DFT results

Crystal, Symmetry, Functional, Enthalpy of formation [eV per atom], measured
HgCl, I4/mmm, "MACE-MPA-0 (a learned potential that was trained on PBE), at its own relaxed structure and not DFT's", -0.54, "formation enthalpy = -264.9 kJ/mol for Hg2Cl2 (calomel, tetragonal, 298 K)"
ZnS2, "Pa-3, #205", DFT (PBEsol), -0.43, -
BaZnF4, "Cmc21, #36", HSE06+D3, -3.32, -
CsNbB2O6, Pmn21, r2SCAN meta-GGA, -2.71, -
YNiSb, "F-43m, #216", revPBE, -0.89, -
KOH, "P21/c, #14", r²SCAN+rVV10, -1.48, KOH (P21/m): formation enthalpy = -425.85 kJ/mol (298 K)
OsSb2, "Pnnm, #58", r2SCAN meta-GGA, -0.06, "formation enthalpy = -22.2 kJ/mol (powder, high-temperature direct synthesis calorimetry)"
tetragonal Mn2B, -, vdW-DF2, -0.26, "formation enthalpy = -91.6 kJ/mol (tetragonal, 298 K)"
MgFe2O4, "Imma, #74", HSE06 hybrid DFT, -2.08, MgFe2O4 (Fd-3m): formation enthalpy = -1438 kJ/mol (298 K)
antifluorite Na2Te, -, r2SCAN meta-GGA, -1.13, "formation enthalpy = -349.4 kJ/mol, or -1.207 eV/atom (298 K)"
Fe2(SeO3)3, "P63/m, #176", rVV10, -1.00, Fe2(SeO3)3 (phase not stated): formation enthalpy = -1706.2 kJ/mol (298 K)
Ba2Cu3O4Cl2, "I4/mmm, #139", vdW-DF2, -1.83, -
rock-salt TiC, Fm-3m, DFT-LDA, -0.93, formation enthalpy = -183.8 kJ/mol (NaCl type)
rock-salt EuTe, Fm-3m, vdW-DF3-opt2, -1.72, "formation enthalpy = -389.9 kJ/mol, or -2.021 eV/atom (rock-salt, 298 K)"
BeSO4, I-4, r2SCAN meta-GGA, -1.96, formation enthalpy = -1197 kJ/mol (298 K)
ScCo2, Fd-3m, r²SCAN0, -0.26, "formation enthalpy = -97.5 kJ/mol (give or take 0.022, by direct synthesis calorimetry)"
pyrite-type SiAs2, -, revTPSS, -0.03, "SiAs2 (Pbam): formation enthalpy = -11.1 kJ/mol, or -0.03835 eV/atom (298 K, direct synthesis drop calorimetry)"
NbS2Cl2, C2/m, revPBE+D3, -1.09, -
cubic PrH2, -, revTPSS, -0.69, formation enthalpy = -49.7 kcal/mol (dissociation pressure)
TaNi3, P21/m, B3LYP, -0.36, -
BaSm2Ti4O12, Pm, DFT (PBEsol), -3.31, -
TmAu3, "Pmmn, #59", RPBE, -0.72, -
B20 MnSi, -, revPBE, -0.43, "formation enthalpy = -60.7 kJ/mol, or -0.315 eV/atom (298 K)"
Zn2P2S6, C2/m, DFT (PBEsol), -0.44, -
LaAgSb2, "P4/nmm, #129", AM05, -0.77, -
α-MoSi2, "I4/mmm, #139", DFT-LDA, -0.59, "formation enthalpy = -131 kJ/mol (298 K, thermochemical tables)"
BiSeI, "Pnma, #62", r²SCAN+D3, -0.49, "formation enthalpy = -102.7 kJ/mol, or -0.3548 eV/atom (powder, 298 K, EMF of concentration cells)"
hexagonal TiB2, -, "MACE-MPA-0 (a learned potential that was trained on PBE), at its own relaxed structure and not DFT's", -1.06, formation enthalpy = -293.3 kJ/mol
α-ThC2, -, r2SCAN meta-GGA, -0.39, "formation enthalpy = -117.2 kJ/mol, or -0.4049 eV/atom (monoclinic, 298 K)"
CrSb2, "Pnnm, #58", optB86b-vdW, 0.07, -
beta-Ba2TiO4, -, vdW-DF3-opt2, -3.25, formation enthalpy = -2243 kJ/mol (298 K)
L12 YPd3, "Pm-3m, #221", HSE06+D3, -1.07, formation enthalpy = -316 kJ/mol (direct synthesis calorimetry)